[r2SCAN] orthorhombic CdGa [Pnma]: atomic volume = 21.1 Å³/atom
[PBE] trigonal Cd2SnSe2Te [P3m1], external pressure of 1.5 GPa: atomic volume = 25.9 Å³/atom
[PBEsol] tetragonal LaMnZn2 [P4/mmm]: atomic volume = 18.4 Å³/atom
[CHGNet 0.3.0 (machine-learned potential)] monoclinic Co6HfZr2Si6 [C2/m]: atomic volume = 13.5 Å³/atom
[GFN1-xTB (tight binding)] willemite-II Si3N4 [I-43d], uniaxially strained by -1% along [001]: atomic volume = 10.4 Å³/atom; vs experiment: unstrained Si3N4 (P63/m): volume = 10.42 Å³/atom (diffraction)
[PBEsol] triclinic Sn3Ge3Si6N16 [P1], -0.75% isotropic strain within the (010) plane: atomic volume = 12.3 Å³/atom
[MACE-MPA-0 (machine-learned potential)] orthorhombic Fe4Mn [Fmmm]: atomic volume = 11.5 Å³/atom
[MACE-MPA-0 (machine-learned potential)] hexagonal Nb2MoN3 [P-6m2], uniaxially strained by +1.5% along [1-100]: atomic volume = 10.7 Å³/atom
[PBEsol] rhombohedral Li2Sr6SbAsO12 [R-3], -1.6% isotropic strain within the (11-20) plane: atomic volume = 13.1 Å³/atom
[PBEsol] rhombohedral AlF3, +3% isotropic strain within the (0001) plane: atomic volume = 11.8 Å³/atom; vs experiment: unstrained AlF3 (R-3c): volume = 10.90 Å³/atom (diffraction)
[PET-OMat-S (machine-learned potential)] orthorhombic CaCO3 [Pnma], -1% isotropic strain within the (010) plane: atomic volume = 12.7 Å³/atom; vs experiment: unstrained CaCO3 (Pnma): volume = 12.53 Å³/atom (diffraction)
[GFN1-xTB (tight binding)] anatase (TiO2), +1.5% isotropic strain within the (100) plane: atomic volume = 10.3 Å³/atom; vs experiment: unstrained TiO2 (I41/amd): volume = 11.17 Å³/atom (diffraction)